Computed values

r²SCAN predicts that orthorhombic MoWSi₄ [Cmmm, no. 65] has an atomic volume of 13.4 Å^3/atom. PET-OMAD-S (machine-learned potential) predicts that monoclinic Sc₂SiGe [Pm, no. 6] has an atomic volume of 18.1 Å^3/atom. PBEsol gives O3-NaCoO2 [R-3m] an atomic volume of 9.3 Å^3/atom. HSE06 gives hexagonal Hf₆SeS₅ [P-62m, no. 189] an atomic volume of 17.2 Å^3/atom. PBEsol gives PbMg4TeS2Se2 [Cm] an atomic volume of 22.1 Å^3/atom. r²SCAN predicts that rhombohedral Al₂B₃N₅ [R3m, no. 160] (-0.75% biaxial strain in the (0001) plane) has an atomic volume of 7.6 Å^3/atom. LDA gives trigonal K₄SeSO₆ [P3m1, no. 156] an atomic volume of 17.0 Å^3/atom. r2SCAN+D3(BJ)-ATM predicts that delafossite CuGaO₂ [R-3m, no. 166] has an atomic volume of 10.8 Å^3/atom. Measurements on CuGaO2 (R-3m) find a volume of 11.32 Å³/atom (diffraction). BEEF-vdW gives Sn3S2Se2Te2 [P3m1] an atomic volume of 30.1 Å^3/atom. PBEsol predicts that tetragonal AuCd [P4/mmm, no. 123] has an atomic volume of 18.3 Å^3/atom. In experiments on AuCd (Pm-3m), the volume is 18.30 Å³/atom (diffraction). r2SCAN+D3(BJ) predicts that ZrSeHI [Cm] has an atomic volume of 20.8 Å^3/atom. r²SCAN gives tetragonal Hf₂Zr₂VMoNi₂ [I4mm, no. 107] an atomic volume of 17.3 Å^3/atom. vdW-DF3-opt2 gives monoclinic Sc₂AsPSe₈ [C2, no. 5] an atomic volume of 25.0 Å^3/atom. r²SCAN gives orthorhombic SnHf₂SiO₈ [Cmmm, no. 65] an atomic volume of 11.2 Å^3/atom. HSE06 predicts that Ag2CuAsS4 [I-4] has an atomic volume of 21.3 Å^3/atom. HSE06 predicts that tetragonal LaAgTe [P4/nmm, no. 129] has an atomic volume of 29.8 Å^3/atom.